Simulation summary

With PET-MAD-S 1.6+D3(BJ) (machine-learned potential), we obtain for ε-TeI4 (+0.75% uniaxial strain along [001]) a volume of 42.1 Å³/atom.
With optPBE-vdW, we obtain for Bi (Pnma) (remark: doubtful) a volume of 35.6 Å³/atom. As measured, Bi (R-3m) has a volume of 35.38 Å³/atom (diffraction).
With r2SCAN+D3(BJ), we obtain for orpiment (As2S3) (P2_1/c) (-1.2% uniaxial strain along [001]) a hole mass (harmonic mean over directions) of 1.159 m_e, an energy relative to the unstrained cell of 0.946 meV/atom and a uniaxial stress, positive in tension of -1.063 GPa.
With GGA-PBEsol, we obtain for Li2HgSiSSe3 (P1) (P1 order with 50% unlike pairs) an energy of formation of -0.75 eV/atom.
Calculations on NbFe2Ni5 (I4/mmm) with GGA-PBEsol (remark: without LO-TO splitting) yield a top optical phonon of 296 cm-1.
Calculations on titanite-type CaSi2O5 with mBJ (remark: doubtful) yield a hole mass (harmonic mean over directions) of 3.056 m_e.
With r²SCAN, we obtain for Co7SnAl4 (P-3m1) a net moment of 0.80 μB/atom.
Calculations on Cu2ZnGeSe4 (C2) with HSE yield a calculated band gap of 1.08 eV. In experiments on Cu2ZnGeSe4 (I-4), the band gap is 1.38 eV (powder, diffuse reflectance).